{"formula": "Hf₂V₂CN₃", "sg": "Cmmm, No. 65", "xc": "PET-OMat-S (machine-learned potential)", "remark": "without LO-TO splitting", "ω_max(Γ) [cm-1]": 719}
{"formula": "ZrCu₂Ni₂Ga", "sg": "Imm2, No. 44", "case": "-1% biaxial strain in the (001) plane", "xc": "PET-OMat-S (machine-learned potential)", "average volume per atom [Å3/atom]": 13.4}
{"formula": "yttrium indate (YInO₃)", "sg": "Pna2₁, No. 33", "xc": "MACE-MPA-0 (machine-learned potential)", "average volume per atom [Å3/atom]": 13.5, "lab value": "YInO3 (P63cm): volume 13.86 Å³/atom (diffraction)"}
{"formula": "AuSnIn2", "sg": "Pm", "xc": "DFT (r2SCAN)", "DOS within ~0.2 eV of EF [states/eV per atom]": 0.371, "Fermi-surface average of vF [10⁵ m/s]": 9.319, "orientationally averaged unscreened plasma frequency [eV]": 6.824, "orientationally averaged ρλ figure of merit [10⁻¹⁶ Ω m²]": 12.15}
{"formula": "K₂CaMgP₂", "sg": "P-4m2, No. 115", "xc": "DFT (PBEsol)", "average volume per atom [Å3/atom]": 27.3}
{"formula": "RbNaAg4Au2S4", "sg": "C2/m", "xc": "SevenNet-l3i5 (machine-learned potential)", "average volume per atom [Å3/atom]": 30.8}
{"formula": "CaMgZnWO₆", "sg": "R3, No. 146", "xc": "hybrid DFT (HSE06)", "heat of formation [eV per atom]": -2.38}
{"formula": "Ta₂RuAl", "sg": "Immm, No. 71", "xc": "WC", "DOS within ~0.2 eV of EF [states/eV per atom]": 0.680, "Fermi-surface average of vF [10⁵ m/s]": 3.853}
{"formula": "AgCuZnSiSe4", "sg": "I-4", "case": "+1% biaxial strain in the (100) plane, other dimensions held", "xc": "hybrid DFT (HSE06)", "frequency of the lowest Γ-point optical mode (negative values denote imaginary frequencies) [cm-1]": 52.57}
{"formula": "In₃GaAlAs₅", "sg": "Cm, No. 8", "xc": "B3LYP", "computed bandgap [eV]": 0.75}
{"formula": "LuHAt₂", "sg": "P6₃/mmc, No. 194", "xc": "rVV10", "shear modulus (VRH average) [GPa]": 14.44, "VRH Young's modulus [GPa]": 37.25, "elastic constant C11 [GPa]": 76.12, "elastic constant C12 [GPa]": 27.06, "elastic constant C13 [GPa]": 9.97}
{"formula": "PtSeS", "sg": "P2/m", "xc": "r2SCAN+D3(BJ)", "computed bandgap [eV]": 0.57}
{"formula": "Al3NPAs", "sg": "Imm2", "xc": "PET-OMat-S (machine-learned potential)", "shear modulus (VRH average) [GPa]": 54.29, "VRH Young's modulus [GPa]": 136.7, "Poisson's ratio (Hill)": 0.259, "empirically predicted hardness HV [GPa]": 8.197, "longitudinal wave velocity of the polycrystalline aggregate [km s⁻¹]": 7.239, "aggregate shear-wave velocity VS [km s⁻¹]": 4.128}
{"formula": "BaPtTeO₆", "sg": "P312, No. 149", "xc": "r2SCAN+D3(BJ)", "average volume per atom [Å3/atom]": 15.3}
{"formula": "Ag₃SeF", "sg": "R3, No. 146", "xc": "AK13", "average high-frequency dielectric constant": 5.951, "long-wavelength refractive index n∞ averaged over polarisation directions": 2.439}
{"formula": "RuCu₂Al", "sg": "F-43m, No. 216", "xc": "DFT (r2SCAN)", "unit-cell parameter a [Å]": 5.856, "crystallographic density Dx [g/cm³]": 8.439, "average distance from each atom to its closest neighbor [Å]": 2.536}
{"formula": "OsAlCl₆", "sg": "R-3m, No. 166", "case": "on the lattice of OsTlCl6", "xc": "DFT (r2SCAN)", "frequency of the highest optical mode at Γ in the computed cell [cm-1]": 410.8, "maximum local spin moment [Bohr magnetons]": 1.790}
{"formula": "Nb₃Co", "sg": "Pm-3n, No. 223", "xc": "DFT (r2SCAN)", "room-temperature resistivity [μΩ·cm]": 30.4}
{"formula": "TaAgZn₂", "sg": "P4mm, No. 99", "case": "on the lattice of TaCuZn2", "xc": "DFT (PBEsol)", "DOS within ~0.2 eV of EF [states/eV per atom]": 0.299, "Fermi-surface average of vF [10⁵ m/s]": 7.205, "orientationally averaged unscreened plasma frequency [eV]": 5.684, "Drude plasma frequency for light polarized in the basal plane [eV]": 6.148, "Drude ħω_p (c-axis component) [eV]": 4.620, "orientationally averaged ρλ figure of merit [10⁻¹⁶ Ω m²]": 12.33}
{"formula": "A15 V3Ga", "sg": "Pm-3n", "xc": "hybrid DFT (HSE06)", "remark": "without LO-TO splitting", "ω_max(Γ) [cm-1]": 267}
{"formula": "Sc₂CdGa₃", "sg": "P3m1, No. 156", "xc": "DFT (r2SCAN)", "average volume per atom [Å3/atom]": 18.7}
{"formula": "TiMoPt2Al4", "sg": "Pmmm", "xc": "BEEF-vdW", "DOS within ~0.2 eV of EF [states/eV per atom]": 0.737}
{"formula": "CaMgAu₂Ga", "sg": "I-4m2, No. 119", "xc": "DFT (r2SCAN)", "average volume per atom [Å3/atom]": 21.1}
{"formula": "CaYAg₂Ga₄", "sg": "Amm2, No. 38", "xc": "DFT (r2SCAN)", "DOS within ~0.2 eV of EF [states/eV per atom]": 0.290}